DFT results

Crystal & Symmetry & Theory & Remark & Top optical phonon [cm-1] & measured \\
\hline
perovskite KMgF3 & Pm-3m & r2SCAN & without LO-TO splitting & 475 & highest zone-centre phonon 456.7 cm⁻¹ (single crystal, infrared reflectivity at room temperature) \\
CdHfF₆ & R3̄ & r2SCAN & without LO-TO splitting & 637 & - \\
GeB₂O₅ & Pna2₁ & r2SCAN & without LO-TO splitting & 1434 & - \\
Mg₂SiTe₄ & Pnma & r2SCAN & without LO-TO splitting & 389 & - \\
FeOCl-type ScOCl & - & HSE06 & without LO-TO splitting & 586 & - \\
NaTlO & R3̄m & r2SCAN+rVV10 & without LO-TO splitting & 390 & - \\
CsNa(BF₄)₂ & R3̄ & r2SCAN & without LO-TO splitting & 1095 & - \\
CaO₂ & Pnma & HSE06 & without LO-TO splitting & 958 & - \\